r2SCAN+rVV10 predicts that 2H-molybdenum(IV) telluride in P63/mmc (ε_[11-20] = +1%, uniaxial) (remark: doubtful: the differences between the cells may be largely numerical noise or rounding) has a phonon thermal conductivity along the c-axis at 300 K of 2.308 W/(m·K). When unstrained MoTe2 (P63/mmc) is measured, the thermal conductivity is 2.5 W/(m K) (single crystal, along c, 300 K, TDTR).
r2SCAN+SOC gives Ca2Ag2Al in Immm a ΔH_f of -0.34 eV/atom.
DFT-PBEsol gives hexagonal TlBr2I in P63/mmc a ⟨ε_∞⟩ of 3.985 and an orientationally averaged refractive index in the long-wavelength limit of 1.996.
DFT-PBEsol gives orthorhombic NiIrCo2 in F222 (remark: doubtful: it relaxed to a cell whose proportions differ from the given one's by over 8%) a calculated energy band gap of 0.00 eV.
DFT-HSE06 predicts that half-Heusler HfCoBi in F-43m has a calculated lowest direct bandgap of 1.945 eV.
DFT-PBEsol gives monoclinic BaGeAs2O8 in C2/m (under biaxial strain of +1% in the (001) plane, other dimensions fixed) (remark: without LO-TO splitting) a highest optical phonon frequency at Γ of 890 cm⁻¹.
DFT-HSE06 predicts that orthorhombic PrNi2SiGe in Cmcm (remark: not the ground state) has a calculated energy band gap of 0.00 eV.
DFT-r2SCAN predicts that HfTaNbC3 in Imm2 (-1.5% uniaxial strain along [100]) (remark: without LO-TO splitting) has a highest optical phonon frequency at Γ of 657 cm⁻¹.
r2SCAN+SOC gives chalcopyrite silver aluminium telluride (ε_[110] = -0.8%, uniaxial) an energy difference ΔE with respect to the unstrained lattice of 0.293 meV per atom and an axial stress under uniaxial loading (tensile positive) of -0.381 GPa.
DFT-r2SCAN gives orthorhombic TaNb3Rh4In2 in Amm2 a calculated energy band gap of 0.00 eV.
GW (G0W0@PBE) gives wurtzite ZnS in P63mc a calculated energy band gap of 3.41 eV. Experiment gives it a band gap of 3.91 eV (2H, 2 K, gap at Gamma).
r2SCAN+rVV10 gives monoclinic TaMnTe4 in P2/m an average of the 6 shortest interatomic distances from the Ta site of 2.784 Å.
DFT-r2SCAN predicts that Ca3GaO in Pm-3m (+1.6% biaxial strain in the (001) plane) has a longest Ga–X distance (X = first-shell neighbor) of 3.430 Å.
HISS predicts that chalcopyrite zinc silicon nitride (biaxially strained by -1% in the (110) plane) has a calculated energy band gap of 5.27 eV.
DFT-r2SCAN gives triclinic Zn2PbSiSbP3 in P1 an atomic volume of 23.3 Å³/atom.
DFT-HSE06 predicts that cubic Be4IrIn in F-43m (using the Be4IrAl cell parameters) has a calculated energy band gap of 0.59 eV.